First-principles data

Calculations on monoclinic ordered Cd0.75Zn0.25S0.25Se0.75 [Cm] with PBEsol yield a computed Eg^dir of 0.576 eV. With PBEsol, we obtain for hexagonal ZrNiCu [P-62m] a DOS near EF (about ±0.2 eV) of 0.723 states/eV per atom. Calculations on tetragonal GeO2 (-1% biaxial strain in the (001) plane) with rigid-ion Morse (force field) yield an elastic strain energy of 3.064 meV atom⁻¹ and a mean in-plane stress (negative in compression) of -5.318 GPa. Calculations on monoclinic ordered Hf0.25Ti0.75O2 [Cm] with r²SCAN yield a computed Eg^dir of 3.409 eV. As measured, NiSi (Pnma) has a volume of 12.09 Å³/atom (diffraction). With PBE, we obtain for CsCl-type NiSi a volume per atom of 11.4 A^3/atom. Calculations on PbSn5C6 [P3m1] with PET-MAD-S 1.6 (machine-learned potential) yield a formation energy from the elements of 0.86 eV/atom. Calculations on a two-dimensional structure of MoTe2 with PBE (remark: without LO-TO splitting) yield a top zone-centre optical mode of 286 1/cm. Calculations on IrPt [R-3m] with LAK yield a volume per atom of 15.3 A^3/atom. Calculations on marcasite-type FeP2 [Pnnm] with PBE yield a lowest zone-center optical phonon frequency (negative if imaginary) of 209.8 1/cm. In the lab, Ta (P-421m) shows a volume of 18.41 Å³/atom (diffraction). With EAM (force field), we obtain for tetragonal Ta [I4/mmm] a volume per atom of 17.4 A^3/atom. Calculations on kesterite MgCu2SnS4 (+1.5% uniaxial strain along [001], other dimensions held) with PBE+D3(BJ) yield a direction-averaged hole mass mh (harmonic mean) of 0.330 m_0. Calculations on trigonal WCrN2 [P-3m1] with PBE yield a net spin moment of 0.03 μB per atom. In the lab, CuAl2 (I4/mcm) shows a volume of 14.96 Å³/atom (diffraction). Calculations on fluorite-type CuAl2 [Fm-3m] with PBEsol yield a volume per atom of 15.6 A^3/atom. In the lab, unstrained GaN (wurtzite, P63mc) shows a band gap of 3.4 eV (at Γ). Calculations on hexagonal GaN (-2% uniaxial strain along [1-100]) with PBE yield a computed Eg of 1.87 eV. In experiments on Na (Im-3m), the volume is 39.49 Å³/atom (293 K, diffraction). With PBEsol, we obtain for body-centered cubic Na a volume per atom of 36.3 A^3/atom. Calculations on cubic Laves phase ZrNi2 (at 1.5 GPa) with PBEsol yield a DOS near EF (about ±0.2 eV) of 1.019 states/eV per atom.